{"formula": "rhombohedral B₂PSb", "sg": "R3m", "case": "(0001) biaxial strain, ε = +4.5%", "xc": "DFT (PBEsol)", "average volume per atom [Å3/atom]": 16}
{"formula": "tetragonal PtS", "case": "(100) biaxial strain, ε = -3%", "xc": "DFT (r2SCAN)", "lattice parameter c [angstrom]": 5.927, "theoretical density [g/cc]": 10.45, "⟨dNN⟩ [angstrom]": 2.283, "shortest Pt–neighbor distance in the first coordination shell [angstrom]": 2.275, "maximum first-shell Pt–neighbour separation r_max [angstrom]": 2.306, "ε⊥ (normal to the (100) plane) [%]": 2.724, "experimental value": "unstrained PtS (P42/mmc): density = 10.04 g/cm³ (298 K); unstrained PtS (tetragonal, B17, P42/mmc): a = 3.469, c = 6.109 Å"}
{"formula": "Cd2Zn4SeS5", "sg": "P1", "case": "+3% uniaxial strain along [001]", "xc": "DFT (PBEsol)", "average volume per atom [Å3/atom]": 22}
{"formula": "Li2O", "sg": "Fm-3m", "xc": "rigid-ion Morse (force field)", "average volume per atom [Å3/atom]": 8, "experimental value": "volume = 8.23 Å³/atom (diffraction)"}